Computed values

r2SCAN meta-GGA run on LaIrSb2 (space group P4/nmm) finished: atomic volume = 25 Å^3/atom
DFT (PBEsol) run on Heusler Rh2CuSn finished: logarithmically averaged phonon energy ħω_log = 13.0 meV, electron–phonon coupling constant times mean square phonon energy = 28 meV²
r2SCAN meta-GGA run on TeO2 (space group Pbcn) finished: calculated direct band gap = 3.70 eV; vs expt.: TeO2 (alpha-TeO2 (paratellurite), P41212): smallest direct gap 3.79 eV (powder, diffuse reflectance spectroscopy)
HSE06 hybrid DFT run on LiZr3O5N (space group P3m1) finished: calculated direct band gap = 4.30 eV, mass per unit volume = 5.47 g cm⁻³, energy relative to competing phases = 170 meV atom⁻¹
PBE, of the electrons alone run on NaBiF4 (space group R-3m) finished: refraction index = 1.644, n_max − n_min = 0.053
r2SCAN meta-GGA run on SrTaO3F (space group Cmc21) finished: E_form = -3.5 eV atom⁻¹
r²SCAN+rVV10 run on Cs2KSc3Hf2S10 (space group C2/m) finished: min ω_opt(Γ) = 19 cm^-1, wavenumber of the highest vibrational mode at the Brillouin zone center with TO–LO splitting = 369 cm^-1
r2SCAN meta-GGA run on Lu2SiO4(CN2) (space group Pnma) finished: mass per unit volume = 5.74 g cm⁻³, cohesive energy = 6.69 eV atom⁻¹